Computed values

With DFT (PBE), we obtain for MoSiC2 (space group P-4m2) (remark: without LO-TO splitting) an ω_max(Γ) of 696 cm⁻¹.
Calculations on romarchite (tin(II) oxide) ((001)-plane biaxial strain: +0.5%) with PBE+D3(BJ) (remark: without LO-TO splitting) yield an ω_max(Γ) of 441 cm⁻¹.
Calculations on zinc-blende gallium bismide (space group F-43m) ((110)-plane biaxial strain: -3%) with PET-MAD-S 1.6 (machine-learned potential) (remark: without LO-TO splitting) yield an ω_max(Γ) of 202 cm⁻¹.
With PBE+D3(BJ), we obtain for AlN (aluminium nitride) (remark: without LO-TO splitting) an ω_max(Γ) of 725 cm⁻¹. When AlN (F-43m) is measured, the highest zone-centre phonon is 646 cm⁻¹ (film, infrared spectroscopic ellipsometry).
Calculations on Mg2SSe (space group Pmn21) with DFT (PBEsol) (remark: without LO-TO splitting) yield an ω_max(Γ) of 341 cm⁻¹.
Calculations on BaGeF6 (space group R-3m) (+1.6% biaxial strain in the (0001) plane) with WC (remark: without LO-TO splitting) yield an ω_max(Γ) of 569 cm⁻¹.
With DFT (PBE), we obtain for Pb2HfSnO6 (space group P4/mmm) (remark: without LO-TO splitting) an ω_max(Γ) of 713 cm⁻¹.
Calculations on Sn3Si2GeO12 (space group P2) (pressurized to 10 GPa) with DFT (PBE) (remark: without LO-TO splitting) yield an ω_max(Γ) of 985 cm⁻¹.
With PBE+D3, we obtain for Mg2ZnO3 (space group P-3m1) (ε_[0001] = -3%, uniaxial) (remark: without LO-TO splitting) an ω_max(Γ) of 618 cm⁻¹.
With PET-MAD-S 1.6 (machine-learned potential), we obtain for TiMo3N4 (space group P2/m) (remark: without LO-TO splitting) an ω_max(Γ) of 540 cm⁻¹.
Calculations on rock-salt lithium chloride (space group Fm-3m) ((001)-plane biaxial strain: +1%) with r²SCAN+D3(BJ) (remark: doubtful; without LO-TO splitting) yield an ω_max(Γ) of 265 cm⁻¹. Measurements on LiCl (Fm-3m) find a highest zone-centre phonon of 201 cm⁻¹ (film, far-infrared transmission).
Calculations on GaBAsSb (space group R3m) with SevenNet-l3i5 (machine-learned potential) (remark: without LO-TO splitting) yield an ω_max(Γ) of 555 cm⁻¹.
With DFT (PBE), we obtain for elemental silicon-II (ε_[110] = +4.5%, uniaxial) (remark: without LO-TO splitting) an ω_max(Γ) of 301 cm⁻¹. Experimentally, unstrained Si (diamond, Fd-3m) has a highest zone-centre phonon of 519.5 cm⁻¹ (Raman).
Calculations on NaGa4 (space group I4/mmm) ((001)-plane biaxial strain: -1.2%) with DFT (PBEsol) (remark: without LO-TO splitting) yield an ω_max(Γ) of 253 cm⁻¹.
With PET-OMat-S (machine-learned potential), we obtain for TaNb2P3 (space group Amm2) (remark: without LO-TO splitting) an ω_max(Γ) of 380 cm⁻¹.
With PET-OMat-S (machine-learned potential), we obtain for SiGe (space group P63mc) ((0001)-plane biaxial strain: -3%) (remark: without LO-TO splitting) an ω_max(Γ) of 503 cm⁻¹. In the lab, Si0.5Ge0.5 (diamond-type random alloy, Fd-3m) shows a highest zone-centre phonon of 490 cm⁻¹ (film, 300 K, Raman scattering).
With MACE-MPA-0 (machine-learned potential), we obtain for Hf3TiSe8 (space group Pmm2) (remark: without LO-TO splitting) an ω_max(Γ) of 278 cm⁻¹.
Calculations on La2Ga2P2SbAs (space group Pmm2) with SevenNet-0 (machine-learned potential) (remark: without LO-TO splitting) yield an ω_max(Γ) of 291 cm⁻¹.
Calculations on Mg3Sb2P4 (space group P-43m) (+3.6% biaxial strain in the (001) plane, other dimensions held) with DFT (r2SCAN) (remark: without LO-TO splitting) yield an ω_max(Γ) of 291 cm⁻¹.
Calculations on InGaAl2N4 (space group P-42m) with DFT (PBE) (remark: without LO-TO splitting) yield an ω_max(Γ) of 653 cm⁻¹.
With PET-OMat-S+D3(BJ) (machine-learned potential), we obtain for CdI2-type stannic selenide (ε_[1-100] = -1.5%, uniaxial) (remark: without LO-TO splitting) an ω_max(Γ) of 249 cm⁻¹.
With DFT (r2SCAN), we obtain for K2Ag2SeTe (space group P4mm) (ε_[001] = +2.4%, uniaxial) (remark: without LO-TO splitting) an ω_max(Γ) of 141 cm⁻¹.
Calculations on tetragonal rutile tin(IV) oxide ((001)-plane biaxial strain: +3%) with rigid-ion Morse (force field) (remark: without LO-TO splitting) yield an ω_max(Γ) of 791 cm⁻¹. When unstrained SnO2 (rutile, P42/mnm) is measured, the highest zone-centre phonon is 779.5 cm⁻¹ (powder, 80 K, Raman spectroscopy).
With DFT (PBE), we obtain for NaO (disodium peroxide) (space group P-62m) ((11-20)-plane biaxial strain: -2.4%) (remark: without LO-TO splitting) an ω_max(Γ) of 847 cm⁻¹. Experimentally, unstrained NaO (P-62m) has a highest zone-centre phonon of 794 cm⁻¹ (powder, Raman).
With MACE-MPA-0 (machine-learned potential), we obtain for NaCd (space group Pmmn) (remark: doubtful: it relaxed to a cell whose proportions differ from the given one's by over 8%; without LO-TO splitting) an ω_max(Γ) of 175 cm⁻¹.
With DFT (PBE), we obtain for Be2LuN2Cl (space group P-6m2) (remark: without LO-TO splitting) an ω_max(Γ) of 807 cm⁻¹.
Calculations on AsAlNP (space group R3m) with DFT (PBE) (remark: without LO-TO splitting) yield an ω_max(Γ) of 638 cm⁻¹.
Calculations on Si3As4 (space group P31c) with PET-MAD-S 1.6+D3(BJ) (machine-learned potential) (remark: without LO-TO splitting) yield an ω_max(Γ) of 435 cm⁻¹.
Calculations on Al3P2As (space group Pmm2) with GFN1-xTB (tight binding) (remark: without LO-TO splitting) yield an ω_max(Γ) of 416 cm⁻¹.
Calculations on Zr2N2S (space group P-3m1) (+2.4% biaxial strain in the (11-20) plane) with PET-OMat-S+D3(BJ) (machine-learned potential) (remark: without LO-TO splitting) yield an ω_max(Γ) of 577 cm⁻¹.
Calculations on Th3Si2 (space group P4/mbm) ((100)-plane biaxial strain: +2%) with DFT (PBEsol) (remark: without LO-TO splitting) yield an ω_max(Γ) of 332 cm⁻¹.
Calculations on EuPdCdIn (space group F-43m) with MACE-MPA-0 (machine-learned potential) (remark: without LO-TO splitting) yield an ω_max(Γ) of 121 cm⁻¹.